Calculated properties

## TiHfN2Cl2 in P2_1/m
GLLB-SC results
calculated lowest direct band-gap energy E_dir: 2.286 eV

## hexagonal close-packed Pt, (11-20) facet, 8.3 Å slab
DFT (PBE) results
E_surf: 1.82 J m-2
expt.: Pt (Fm-3m): mean surface energy 2.28 J/m² (at the melting point)

## Si2GeSn in P3m1, (11-20) facet, d_slab = 6.2 Å, hydrogen termination
PW91 results
remark: doubtful: it includes the strain energy of another functional's geometry
surface formation energy with respect to the bulk and H2 molecules: 0.089 J m-2

## Mo-Al compound MoAl12 in Im-3, (0 0 1) facet, 7.5 Å slab
DFT (PBEsol) results
average distance from each atom to its closest neighbor: 2.673 angstrom
slab thickness between the outermost nuclei: 6.294 angstrom
shortest interatomic distance: 2.641 angstrom

## manganese bismuth indium telluride MnBiInTe4 in R3m, freestanding sheet, 1 monolayer
DFT-LDA results
remark: doubtful: it includes the strain energy of another functional's geometry
heat of formation: -0.11 eV atom⁻¹

## In5Al2GaP3Sb5 in Pm
DFT (PBEsol) results
volume per atom: 28.8 Å³ per atom

## ZrCd2 in I4/mmm, (110) surface, 4.4 Å film
DFT (PBEsol) results
E_surf: 1.28 J m-2

## W-Mo compound WMo in Imma, (0 0 1) facet, 18.0 Å slab
DFT (PBEsol) results
calculated band-gap energy: 0.00 eV

## Sn2SiGeS8, freestanding sheet
DFT (PBE) results
electron affinity: 5.67 eV

## spinel Zn2SnO4 in Fd-3m, neutral Zn-on-Sn antisite, 28-atom cell
HSE03 results
calculated E_gap (HOMO-LUMO): 0.000 eV

## indium aluminum gallium antimonide In2AlGaSb4 in I-4
DFT (PBEsol) results
G_VRH: 25.05 GPa
Hill Young's modulus E_H: 63.99 GPa
ω_max(Γ) of the simulation cell: 307.5 1/cm
ΔE_mix vs. I-42d InGaSb2 and I-42d InAlSb2: 1.246 meV atom⁻¹
Poisson's ratio (Voigt–Reuss–Hill average): 0.277
H_V (empirical estimate): 3.783 GPa

## Ga4AlN5 in I-4, C substituting for N (next to 4 Ga), 1 in 15
PBE+D3(BJ) results
remark: doubtful: the moment doesn't fit the electron count, so bands are partly filled on this k-mesh
calculated widest gap in the density of states around E_F: 2.147 eV
calculated E_gap (HOMO-LUMO): 0.000 eV
expt.: Al0.2Ga0.8N (alloy, wurtzite, P63mc): band gap 3.88 eV (film, 295 K, optical transmission)